DFT results

YLuV2O8 in I-4m2 | CHGNet 0.3.0 (machine-learned potential) | lowest Γ-point phonon frequency excluding acoustic modes (imaginary reported as negative) 90.73 cm^-1
SrLu2O4 in Fd-3m | r2SCAN+D4 | average ε∞ 3.603 | mean long-wavelength refractive index 1.898 | birefringence n∥ − n⊥ relative to the optic axis 0.000
Hg3ZnSe4 in I-42m | Stillinger-Weber (force field) | compression modulus 55 GPa
Mg4NbVAs6 in Cm | DFT (PBEsol) (remark: doubtful: it relaxed to a cell whose proportions differ from the given one's by over 8%) | lowest Γ-point phonon frequency excluding acoustic modes (imaginary reported as negative) 43.04 cm^-1
Rb4Na2PAs in P-6m2, using the K4Na2PAs cell parameters | DFT (PBEsol) | calculated E_gap 0.42 eV
InAl2N3 in P3m1, uniaxial [0001] strain of +3% | HSE06 hybrid DFT | calculated lowest direct band-gap energy E_dir 1.998 eV
Li2InYSe4 in P2/m | PET-MAD-S 1.6 (machine-learned potential) | volume 22.4 Å³ per atom
Al4BAs5 in R3m | PET-MAD-S 1.6 (machine-learned potential) | compression modulus 75 GPa
TiCu2Co2 in I4/mmm | r2SCAN meta-GGA | density ρ 7.936 g/cm³ | mean NN distance 2.488 Å | a 3.048 Å | cell parameter along the c axis 13.19 Å | ⟨d⟩ from the Co site to its 14 NNs 2.663 Å
Cs2AlH5 in P4/mmm | DFT (PBEsol) | compression modulus 20 GPa
Ta2Ti2Ir3Rh in Fmmm | AM05 (remark: doubtful: it includes the strain energy of another functional's geometry) | ΔHf -0.65 eV atom⁻¹
Ba2LaRuO6 in P-1, (100) biaxial strain, ε = +0.5% | vdW-DF-C09 (remark: not the ground state) | largest on-site spin moment 1.865 μB [expt.: unstrained Ba2LaRuO6 (P-1): ordered moment = 1.96 μB (powder, for Ru, neutron diffraction)]
Na2HgSiSe4 in I-42m | HISS | compression modulus 30 GPa
L12 Fe3Ga | DFT (PBEsol) | volume 11.6 Å³ per atom [expt.: volume = 12.45 Å³/atom (diffraction)]
gamma-InSe, (0001) biaxial strain, ε = +1.2% | HSE06+D3(BJ) | calculated lowest direct band-gap energy E_dir 0.906 eV [expt.: unstrained InSe (rhombohedral, R3m): smallest direct gap = 1.35 eV]
Hf4SbC2As in P-6m2 | HSE06 hybrid DFT | D(E) averaged from about 0.2 eV below to about 0.2 eV above EF 0.428 states/eV per atom
scheelite-type LuVO4, external pressure of 10 GPa | DFT (PBEsol) | volume 10.6 Å³ per atom [expt.: LuVO4 (I41/amd) at ambient pressure: volume = 12.80 Å³/atom (298 K, diffraction)]
Ti3PtB4 in Pmmm | HSE06 hybrid DFT | calculated E_gap 0.00 eV
Y3ScIr4 in P4/mmm | PET-OMat-S (machine-learned potential) | volume 19.3 Å³ per atom
Be3ZnSe4 in P-43m, external pressure of 12 GPa | PET-OMAD-S (machine-learned potential) | lattice thermal conductivity (κxx + κyy + κzz)/3 at 300 K 32.91 W/(m K) | orientation-averaged phonon thermal conductivity at 300 K for isotopically pure material 37.25 W/(m K)
Li2Ni4AsP3 in Amm2 | DFT (PBEsol) | compression modulus 123 GPa
gamma-P3N5 | PBE0-1/3 | calculated E_gap 5.66 eV [expt.: P3N5 (amorphous): optical gap = 5.1 eV (film, approximate value)]
Mg3CdO4 in P-43m | DFT (PBEsol) | calculated lowest direct band-gap energy E_dir 2.084 eV
CaMgSb in I4/mmm | PET-OMAD-S (machine-learned potential) | Hill shear modulus 30.29 GPa | Hill-averaged Young's modulus 73.92 GPa | single-crystal elastic constant C11 80.73 GPa | single-crystal elastic constant C12 36.69 GPa | single-crystal elastic constant C13 16.15 GPa | single-crystal elastic constant C33 96.79 GPa
KNaBa2Br6 in R3 | HSE06 hybrid DFT | calculated lowest direct band-gap energy E_dir 5.688 eV
CsK2Cu3As2 in R-3m | PBEsol+D3 | reciprocal of the direction-averaged inverse hole effective mass 0.517 m₀ | alloy formation enthalpy from the R-3m parent compounds K3Cu3As2 and Cs3Cu3As2 -18.29 meV atom⁻¹
BaLaSc2O6 in Fm-3m | r2SCAN meta-GGA | ΔHf -3.33 eV atom⁻¹
Na2AuAs in Cmcm | HLE17 | calculated lowest direct band-gap energy E_dir 1.150 eV
MgCdHgZnTe4 in Pm | HSE06 hybrid DFT | ΔHf -0.62 eV atom⁻¹
YBiCu2O4 in P-3m1, 1 + 1 superlattice | HSE06 hybrid DFT | volume 16.2 Å³ per atom
InAu2Sb in Pm, +1.5% strain along the [010] axis, no transverse cell relaxation | DFT (PBEsol) (remark: without LO-TO splitting) | highest optical phonon frequency at Γ 138 cm^-1
rhombohedral BiAlO3 | PET-OMat-S (machine-learned potential) | volume 11.4 Å³ per atom